{"compound": "α-PbO2-type GeO2", "space_group": "Pbcn", "method": "SevenNet-l3i5 (machine-learned potential)", "cell volume per atom [Å3/atom]": 9.5, "experiment": "GeO2 (P42/mnm): volume = 9.22 Å³/atom (diffraction)"}